DFT results

When PdAgSn2Al2 (P-6m2, No. 187) is calculated with PET-OMat-S (machine-learned potential), the min. optical phonon freq. at Γ (imag. as negative) is -100.2 cm-1.
We ran DFT-HSE06 on an ultrathin sheet of SnAs2Se4 (on the lattice of SnSc2Se4) and found that its calculated smallest direct gap is 0.484 eV.
We ran DFT-PBE on an ultrathin sheet of TiSnS4 (remark: doubtful: the gap is so narrow that the bands may be crossed or inverted) and found that its calculated smallest direct gap is 0.716 eV.
We ran rVV10 on As4S3Te3 (C2/m, No. 12) and found that its formation enthalpy is -0.04 eV atom⁻¹.
We ran DFT (LDA) on Al2GeSiO7 (Cm, No. 8) (remark: doubtful) and found that its hole effective mass (harmonic mean over directions) is 1.855 m_0.
We ran DFT-PBEsol on CuGaI4 (I-4) and found that its hole effective mass (harmonic mean over directions) is 0.726 m_0.
We ran DFT-PBE on AgCuAuSn (F-43m, No. 216) and found that its formation enthalpy is 0.03 eV atom⁻¹.
We ran DFT-PBE on CsKSnCl6 (F-43m, No. 216) (-0.8% uniaxial strain along [001]) and found that its total energy per atom referenced to zero strain is 0.064 meV/atom and its applied uniaxial stress (σ > 0 for tension) is -0.080 GPa.
When CoRuNiSi6 (P3m1, No. 156) is calculated with DFT-PBEsol, the atomic volume is 13.4 Å^3/atom.
When MnAl3 (Pm-3m, No. 221) is calculated with DFT (LDA), the density of states within about 0.2 eV of the Fermi energy is 0.559 states/eV per atom, the ⟨v_F⟩ is 4.080 10⁵ m/s, the spin polarization around the Fermi energy is -39.84 % and the largest local magnetic moment (spin contribution) is 1.762 μB.
We ran DFT-PBE on Fe6PtNi (P4/mmm, No. 123) and found that its unit-cell edge length a is 4.009 Å, its unit-cell parameter c is 6.166 Å, its calculated density is 9.867 g/cm^3 and its average distance from each atom to its closest neighbor is 2.508 Å.
We ran DFT-PBE on In3Al2As2Sb3 (Imm2, No. 44) (-1% uniaxial strain along [001]) and found that its atomic volume is 31.0 Å^3/atom.
We ran PBE+D3(BJ) on AlB4P5 (Fmm2) and found that its atomic volume is 17.1 Å^3/atom.
When chalcopyrite LiInTe2 (I-42d, No. 122) is calculated with DFT-PBE, the calculated density is 4.593 g/cm^3, the average distance from each atom to its closest neighbor is 2.793 Å, the unit-cell edge length a is 6.525 Å, the unit-cell parameter c is 12.81 Å and the average Li-site bond length (4 nearest neighbors) is 2.778 Å. In experiments on LiInTe2 (I-42d), the density is 4.87 g/cm³ (tetragonal) and a = 6.419, c = 12.486 Å (tetragonal).
We ran DFT-PBE on chalcopyrite MgSiN2 (I-42d, No. 122) (-1% uniaxial strain along [001]) and found that its calculated band gap is 3.53 eV. In experiments on unstrained MgSiN2 (wurtzite-type superstructure, orthorhombic, Pna21), the band gap is 5.6 eV (powder, X-ray absorption and emission spectroscopy).
When α-Fe2O3 (R-3c, No. 167) (spins alternating (10-10) planes) is calculated with DFT-HSE06, the calculated band gap is 2.94 eV. Measurements on Fe2O3 (hematite, R-3c) find a band gap of 2.3 eV (298 K, n-type).